Compound & Symmetry & Method & Atomic volume [A^3/atom] & measured \\
\hline
Nb6Mo3Fe & P2_1/m & r²SCAN & 16.6 & - \\
Hf3Fe4As4 & Pm & r²SCAN & 16.5 & - \\
CeCoIn5 & P4/mmm & r²SCAN & 23.0 & volume = 22.80 Å³/atom (diffraction) \\
CuMnAsO6 & P-31c & r2SCAN+U & 9.5 & - \\
BaCaPdAg & R3m & r²SCAN & 30.0 & - \\
Mg3Pd2AuGa3 & P-62m & r²SCAN & 16.8 & - \\
Mo2As3P & Cm & r²SCAN & 16.3 & - \\
Cs3FeS3 & Cmce & r2SCAN+rVV10 & 33.2 & - \\